Benchmark for PbCO3 (Pnma)

### Band gap
| source | value | notes |
|---|---|---|
| LDA | 2.94 eV | calculated |
| SCAN | 3.40 eV | calculated |
| PBE0@PBE | 5.07 eV | calculated |
| PBE | 3.15 eV | calculated |
| PBEsol | 3.04 eV | calculated |
| lab | 4.4 eV | - |

### Density
| source | value | notes |
|---|---|---|
| PBE | 5.738 g/cm³ | calculated |
| lab | 6.6 g/cm³ | cerussite, specific gravity |
| lab | 6.5 g/cm³ | cerussite, specific gravity |
| lab | 6.582 g/cm³ | cerussite, X-ray density |

### Volume
| source | value | notes |
|---|---|---|
| PBE | 15.47 Å³/atom | calculated |
| PET-OMAD-S (machine-learned potential) | 14.69 Å³/atom | calculated |
| lab | 13.50 Å³/atom | diffraction |
| lab | 13.54 Å³/atom | diffraction |